AlGa5N6 (space group R3, No. 146), uniaxial strain ∥ [0001]: +1.6%
functional: PBE+D3
calculated E_gap: 1.9 eV

Hf2S6Zr, 2D slab
functional: PBEsol
valence band maximum below the vacuum level: 6.3 eV

SnSi4 (space group C2/m)
functional: GFN1-xTB (tight binding)
elastic-constant Debye temperature TD: 393.3 K

zinc-blende gallium arsenide (space group F-43m, No. 216)
functional: HSE06@PBE
calculated E_gap: 0.8 eV
experiment: band gap 1.4 eV (cubic, 298 K)

lithium peroxide (space group P42/mmc, No. 131)
functional: LDA
average DOS within approximately ±0.2 eV of the Fermi level: 0.422 states/eV per atom

SnCuO2 (space group P4mm)
functional: PBE+D3(BJ)
density: 5.894 g/cm^3
mean distance to the closest neighbouring atom: 2.034 Å
lattice parameter a: 3.858 Å
cell parameter along the c axis: 4.056 Å
average distance from the Cu site to its 4 nearest neighbors: 1.959 Å

InGaScAlO6 (space group R3), +1.5% uniaxial strain along [0001]
functional: PBE
lattice parameter a: 5.203 Å
cell parameter along the c axis: 14.13 Å
density: 5.301 g/cm^3
mean distance to the closest neighbouring atom: 1.989 Å
shortest In–X distance (X in the first shell): 2.109 Å
first-shell In bond distance (max.): 2.310 Å

Ca2ZnO3 (space group Immm), +1.2% biaxial strain in the (001) plane
functional: PBEsol
strain energy: 2.857 meV atom⁻¹
direction-averaged in-plane stress σip (positive for tension): 3.038 GPa

AlN (space group P63/mmc)
functional: SevenNet-0+D3(BJ) (machine-learned potential)
mean atomic volume: 8 Å³/atom
experiment: AlN (P63mc): volume 10.43 Å³/atom (diffraction)

ReMnAl2Si2 (space group P-4m2)
functional: PBEsol
remark: not the ground state
magnetic moment per atom: 0.4 μ_B/atom

MnFeCo2Pt2Ni2 (space group P4/mmm), -1.2% biaxial strain in the (001) plane
functional: PBE
average DOS within approximately ±0.4 eV of the Fermi level: 0.935 states/eV per atom
spin polarisation in the vicinity of the Fermi level: -19.33 %
largest on-site spin moment: 3.207 Bohr magnetons
strain energy: 2.762 meV atom⁻¹
direction-averaged in-plane stress σip (positive for tension): -2.915 GPa

AgNiAl3 (space group R3m)
functional: EAM (force field)
shear modulus (VRH average): 33.79 GPa
Young's modulus E in the Hill approximation: 90.86 GPa
second-order elastic constant C11: 158.8 GPa
second-order elastic constant C12: 81.38 GPa
second-order elastic constant C13: 68.85 GPa
second-order elastic constant C33: 128.8 GPa

ordered MgSe0.75S0.25 (space group Pm-3m, No. 221), +1.2% shear, axes [001] and [110]
functional: PBEsol
calculated direct band gap: 1.908 eV

InBN2 (space group P3m1), at 6 GPa
functional: PBE
remark: without LO-TO splitting
highest Γ-point phonon frequency: 1147 cm^-1

ordered In0.75Al0.25P (space group Pmm2, No. 25)
functional: HSE06
calculated direct band gap: 1.634 eV
experiment: In0.75Al0.25P (alloy, P63mc): band gap 2.05 eV (nanostructure, 300 K, cathodoluminescence)

Mn2FeNi9 (space group Cmmm), +2% biaxial strain in the (001) plane
functional: vdW-DF-cx
average DOS within approximately ±0.4 eV of the Fermi level: 0.909 states/eV per atom
spin polarisation in the vicinity of the Fermi level: -9.37 %
largest on-site spin moment: 3.204 Bohr magnetons

TiSi2O6 (space group C222)
functional: PBEsol
lattice parameter a: 5.156 Å
cell length b: 9.436 Å
cell parameter along the c axis: 5.825 Å
density: 2.344 g/cm^3
mean distance to the closest neighbouring atom: 1.643 Å

FFeO3S (space group P21/c, No. 14)
functional: r2SCAN
largest on-site spin moment: 4.170 Bohr magnetons

fcc lithium
functional: MACE-MPA-0 (machine-learned potential)
shear modulus (VRH average): 3.91 GPa
Young's modulus E in the Hill approximation: 10.65 GPa
second-order elastic constant C11: 13.29 GPa
second-order elastic constant C12: 12.69 GPa
second-order elastic constant C44: 11.62 GPa
Poisson's ratio (Voigt–Reuss–Hill average): 0.362
experiment: Li (Im-3m): Young's modulus 11.47 GPa; Li (bcc, Im-3m): Poisson's ratio 0.359; Li (phase not stated): shear modulus 4.2 GPa (83 K, low reliability)

Heusler InMnNi2
functional: WC
enthalpy of formation: -0.1 eV/atom
experiment: formation enthalpy -97.99 kJ/mol (298 K, direct reaction calorimetry)

yttrium tantalate (space group P-4m2, No. 115), external pressure of 9 GPa
functional: optB88-vdW
calculated E_gap: 2.4 eV
experiment: YTaO4 (phase not stated): optical gap 5.1 eV (undoped, absorption and luminescence spectra)

Nb4Te3 (space group R-3m, No. 166)
functional: PBEsol
density: 8.744 g/cm^3
mean distance to the closest neighbouring atom: 2.784 Å
lattice parameter a: 3.362 Å
cell parameter along the c axis: 43.92 Å
first-shell ⟨d⟩ at the Nb site: 2.791 Å

AlGaInP3 (space group Imm2, No. 44)
functional: GW (G0W0 from PBE)
calculated E_gap: 2.1 eV

Mo5Ge3 (space group I4/mcm), -0.8% biaxial strain in the (001) plane
functional: PBE
average DOS within approximately ±0.4 eV of the Fermi level: 0.687 states/eV per atom
strain energy: 2.584 meV atom⁻¹
direction-averaged in-plane stress σip (positive for tension): -3.554 GPa

TiNi5 (space group F-43m), on the lattice of ZrNi5
functional: LDA
calculated E_gap: 0.0 eV

ordered Sn0.75Ge0.25O2 (space group C2/m, No. 12), +3% isotropic strain within the (001) plane
functional: PBEsol
electron band mass: 0.16 m_0

Li2NaBi (space group Fm-3m), on the lattice of Li2AgBi
functional: r2SCAN+D3(BJ)
calculated direct band gap: 2.267 eV

GeSiTaV (space group Pmmm, No. 47)
functional: PET-OMAD-S (machine-learned potential)
enthalpy of formation: -0.2 eV/atom

ordered Hf0.6Ti0.4O2 (space group I4/mmm, No. 139), constrained to the Hf3Zr2O10 lattice
functional: rSCAN
remark: doubtful
harmonic mean of the directional hole effective masses: 0.661 m_0

Al4Ba (space group I4/mmm, No. 139), +1.5% isotropic strain within the (001) plane
functional: r2SCAN
lattice parameter a: 4.636 Å
cell parameter along the c axis: 11.21 Å
density: 3.381 g/cm^3
mean distance to the closest neighbouring atom: 2.880 Å
shortest Ba–X distance (X in the first shell): 3.543 Å
first-shell Ba bond distance (max.): 3.637 Å
experiment: unstrained Al4Ba (I4/mmm): density 3.54 g/cm³ (X-ray density); unstrained Al4Ba (body-centred tetragonal Al4Ba type, I4/mmm): a = 4.566, c = 11.278 Å

ordered Ti0.5Zr0.5O2 (space group Pmn21, No. 31)
functional: r2SCAN
density: 4.823 g/cm^3
mean distance to the closest neighbouring atom: 1.994 Å
lattice parameter a: 3.131 Å
cell length b: 9.470 Å
cell parameter along the c axis: 4.717 Å
average distance from the Ti site to its 6 nearest neighbors: 1.988 Å
experiment: Ti0.5Zr0.5O2 (orthorhombic, Pbcn): density 5.15 g/cm³ (theoretical density from unit cell)

cesium hexafluoroniobate (space group R-3, No. 148), [0001] axis strained by -1.5%, remaining dimensions unchanged
functional: GW (G0W0 from PBE)
calculated E_gap: 9.6 eV